Computed values

geikielite (TiMgO3) in R-3, #148 by DFT-LDA -> optical permittivity ε_opt 4.77
ilmenite-type TiNiO3 by RPBE -> optical permittivity ε_opt 7.78
NbTbBa2O6 in I4/m, #87 by DFT (PBE) -> optical permittivity ε_opt 4.83
perovskite FeDyO3 by revPBE -> optical permittivity ε_opt 10.3
BaTi4O9 in Pmmn by RPBE -> optical permittivity ε_opt 5.57
rocksalt KBr by HSE06 hybrid DFT -> optical permittivity ε_opt 2.39 [expt.: electronic permittivity = 2.3]
alpha-CuN3 by revPBE+D3 -> optical permittivity ε_opt 6.33
cubic perovskite ZnKF3, r2SCAN-optimized structure by HSE06 hybrid DFT (remark: on the structure from r²SCAN) -> optical permittivity ε_opt 2.19 [expt.: electronic permittivity = 2.34 (cubic perovskite)]